Computed values

- orthorhombic TiWO4 (Cmmm, orthorhombic), -1% isotropic strain within the (010) plane: PBE atomic volume 11 Å^3/atom
- hexagonal BaTiO3 (P63/mmc), -1% biaxial strain in the (0001) plane: PBE atomic volume 13 Å^3/atom; vs measured: unstrained BaTiO3 (P63/mmc): volume = 13.21 Å³/atom (296 K, diffraction)
- rhombohedral ordered Hf0.5Ti0.5C (R-3m, rhombohedral): optB88-vdW (remark: doubtful: it includes the strain energy of another functional's geometry) E_f -1.0 eV/atom
- Mg2Cl3Br (P3m1): r2SCAN+D3(BJ) atomic volume 23 Å^3/atom
- kesterite SnMgCu2S4, +2% isotropic strain within the (001) plane: PBEsol (remark: doubtful: the gap is so narrow that the bands may be crossed or inverted) theoretical band-gap energy 0.1 eV; vs measured: SnMgCu2S4 (I-4): band gap = 1.55 eV (film, optical absorption)
- monoclinic AlGa2BN4 (Pm, monoclinic), -3% isotropic strain within the (001) plane: LDA atomic volume 9 Å^3/atom
- hexagonal W5Ge3 (P6_3/mcm, hexagonal): PBE atomic volume 16 Å^3/atom
- monoclinic V3TiO8 (P2/m, monoclinic), pressurized to 5 GPa: PET-OMat-S (machine-learned potential) atomic volume 10 Å^3/atom